First-principles data

[PBE+U] tetragonal NaAgMnF6 (space group P4_2nm): volume per atom = 14.7 Å³ per atom
[PBEsol] orthorhombic Mn2Fe2N (space group Cmmm): volume per atom = 10.1 Å³ per atom
[PBE] tetragonal MgY2Ge2 (space group P4/mbm): volume per atom = 22.5 Å³ per atom
[MACE-MPA-0 (machine-learned potential)] tetragonal YTaO4 (yttrium tantalate) (space group P-4m2): volume per atom = 11.7 Å³ per atom; vs lab value: YTaO4 (P2/c): volume = 12.22 Å³/atom (diffraction)